WMoMnB2 [Cmmm], -1.5% (001) biaxial strain; PBEsol; magnetic moment 0.39 μB/atom
Bi2TiFeO6 [Amm2]; PBE; magnetic moment 0.40 μB/atom
Fe2Co4PbSi [R-3m]; PBE; magnetic moment 1.18 μB/atom
Hf2CoNi3Si4 [C222], -1.5% biaxial strain in the (100) plane; PBE; magnetic moment 0.08 μB/atom
Co3Ag [Pmmm], -3% (001) biaxial strain; PBEsol; magnetic moment 1.23 μB/atom
R-phase bismuth ferrite, uniaxial [0001] strain of -2%; PBEsol; magnetic moment 0.00 μB/atom; vs experiment: BiFeO3 (perovskite): saturation moment per atom = 0.01 μB (in a saturating field, 5 K, weak ferromagnetism of canted antiferromagnet, epitaxial film, SQUID magnetometry)
Ba2CoIn2O6 [Cm]; PBE+U; magnetic moment 0.25 μB/atom
TiCrCN [R3m]; LDA (remark: not the ground state); magnetic moment 0.13 μB/atom
Ca4Co6O13 [Fmm2]; r²SCAN; magnetic moment 0.00 μB/atom
MnFe2 [P-3m1], -0.75% (10-10) biaxial strain; PBEsol; magnetic moment 1.72 μB/atom
V2MnFe [P4/mmm]; LAK (remark: doubtful); magnetic moment 0.23 μB/atom
fcc iron [Fm-3m]; PBE (remark: not the ground state); magnetic moment 1.01 μB/atom; vs experiment: Fe (fcc, Fm-3m): saturation moment per atom = 2.5 μB (film, metastable fcc, epitaxial, high-spin, lattice constant 3.65 A)
ordered Hf0.5Ti0.5NbO4 [I-42m]; mBJ; magnetic moment 0.17 μB/atom
Fe3Ni2 [C2/m]; PBEsol; magnetic moment 1.75 μB/atom; vs experiment: Fe0.6Ni0.4 (alloy, Fm-3m): saturation moment per atom = 1.78 μB (magnetisation)
VSeTe, ultrathin sheet, +1% uniaxial strain along the shortest lattice vector; r2SCAN+rVV10; magnetic moment 0.33 μB/atom
Co3AuSi6 [R-3m]; PBE; magnetic moment 0.00 μB/atom
manganese(II) sulfide [R-3m], lattice parameters set to MnSe values; LDA; magnetic moment 0.00 μB/atom
SrRuS3 [Pm-3m]; PBE; magnetic moment 0.53 μB/atom
MnCo2Ni3 [C2/m]; PBEsol; magnetic moment 1.39 μB/atom
RuCo2Pt3Ni2 [P4mm]; PBE; magnetic moment 0.49 μB/atom
CoFe [Cmmm], +0.5% uniaxial strain along [001]; vdW-DF; magnetic moment 2.13 μB/atom; vs experiment: unstrained CoFe (Pm-3m): saturation moment per atom = 2.5 μB (0 K)
Sr2TiFeO6 [Fm-3m]; LDA (remark: doubtful); magnetic moment 0.20 μB/atom
CrTi6C4Nb [P-6m2]; PBEsol (remark: doubtful: the run may have ended in a false, metastable or unconverged electronic or spin state); magnetic moment 0.00 μB/atom
Na4CrAuO5 [Cmcm]; PBE+U; magnetic moment 0.27 μB/atom